Calculated properties

HSE06 gives Ba2ZnSn (Fm-3m) a minimum optical phonon frequency ω_min at the Γ point (imaginary modes negative) of 58.50 1/cm.
PBEsol gives SrCr2C2 (I4/mmm) (+1% biaxial (001) strain at constant perpendicular cell length) a minimum optical phonon frequency ω_min at the Γ point (imaginary modes negative) of 82.98 1/cm.
HSE06 predicts that Fr2TlInCl6 (Fm-3m) has a formation energy from the elements of -1.60 eV atom⁻¹.
r2SCAN gives TaSiAs (P4/nmm) a lattice parameter a of 3.501 Å, a cell parameter along the c axis of 7.877 Å, a calculated density of 9.771 g cm⁻³ and a mean nearest-neighbor separation of 2.608 Å. Experimentally, it has a = 3.499, c = 7.857 Å (diffraction).
rVV10 gives 2H-WTe2 ([0001] axis strained uniaxially by -1.6%) a minimum optical phonon frequency ω_min at the Γ point (imaginary modes negative) of 23.43 1/cm.
PBEsol gives YSc2InN4 (Pmm2) (remark: doubtful) a direction-averaged optical dielectric constant of 10.80 and a long-wavelength refractive index n_∞ averaged over polarisation directions of 3.286.
LDA gives Ti2ZnN MAX phase (+2% equibiaxial strain in (0001)) an electronic DOS in a window of about ±0.2 eV centered on the Fermi energy of 0.466 states/eV per atom, a strain energy of 10.33 meV per atom and an average in-plane stress (σ_xx + σ_yy)/2 (tensile > 0) of 6.937 GPa.
GAM gives SiAs (I4mm) (lattice parameters set to GeAs values) an electronic DOS in a window of about ±0.2 eV centered on the Fermi energy of 0.278 states/eV per atom, a mean Fermi speed of 11.92 10⁵ m/s, a ħω_p (directional average) of 6.877 eV, a Drude ħω_p (ab-plane component) of 8.277 eV, a c-axis unscreened plasma energy of 2.206 eV and a ρ_0λ averaged over transport directions of 12.93 10⁻¹⁶ Ω m².
rMS-RPBEl predicts that RbK3N4F2 (Cm) (pressure: 15 GPa) has an electronic DOS in a window of about ±0.2 eV centered on the Fermi energy of 0.331 states/eV per atom.
GFN1-xTB (tight binding) predicts that In8NP7 (P-4m2) has a Voigt–Reuss–Hill shear modulus of 25.60 GPa, a modulus of elasticity (Hill average) of 68.07 GPa, an elastic stiffness constant C11 of 106.3 GPa, an elastic stiffness constant C12 of 40.49 GPa, an elastic stiffness constant C13 of 54.39 GPa and an elastic stiffness constant C33 of 89.00 GPa.
PBEsol predicts that Bi2S2Se (Immm) has an atomic volume of 29.4 Å³ per atom.
SevenNet-0 (machine-learned potential) predicts that Sr2CuInO3S (P4/nmm) has an atomic volume of 16.7 Å³ per atom.
vdW-DF-cx predicts that Mg5STe4 (I-4m2) has an electron effective mass of 0.21 m0.
LDA gives Rb2KTlI4 (P2/m) a Voigt–Reuss–Hill shear modulus of 6.86 GPa, a modulus of elasticity (Hill average) of 18.11 GPa, a polycrystalline Poisson's ratio ν (Hill average) of 0.321, a v_L (polycrystal) of 2.384 km/s and a transverse sound velocity v_t of the polycrystalline aggregate of 1.225 km/s.
PBEsol gives Na2Al2S3Te (C2) a Voigt–Reuss–Hill shear modulus of 12.49 GPa, a modulus of elasticity (Hill average) of 33.17 GPa, a polycrystalline Poisson's ratio ν (Hill average) of 0.328, a v_L (polycrystal) of 4.220 km/s, a transverse sound velocity v_t of the polycrystalline aggregate of 2.138 km/s and an elastic-constant Debye temperature T_D of 245.4 K.
optB88-vdW gives Zn2GeSiP4 (I-4) an atomic volume of 20.1 Å³ per atom.
LDA gives ScGa2 (P6/mmm) a formation energy from the elements of -0.64 eV atom⁻¹.
mBEEF gives FrBiBr6 (R-3) a formation energy from the elements of -0.89 eV atom⁻¹.
r²SCAN+SOC gives PdCu2Sn4 (R-3m) a formation energy from the elements of -0.10 eV atom⁻¹.
MS2 gives Hf2Te (I4/mmm) a formation energy from the elements of -0.41 eV atom⁻¹.
HSE06 gives ScInZnSe3 (Cmcm) (+1% biaxial strain in the (010) plane) a computed E_g of 1.87 eV.
r²SCAN+D4 predicts that La2SeF2Cl2 (R-3m) has an electron effective mass of 0.90 m0.
HSE06 predicts that In8SnPb (C2/m) (-2.4% biaxial (010) strain at constant perpendicular cell length) has an electronic DOS in a window of about ±0.2 eV centered on the Fermi energy of 0.388 states/eV per atom, a strain energy of 9.297 meV per atom and an average in-plane stress (σ_xx + σ_yy)/2 (tensile > 0) of -2.398 GPa.
LDA predicts that CuSCO3F3 (R-3) has a hole eff. mass (directional harmonic avg.) of 4.318 m0.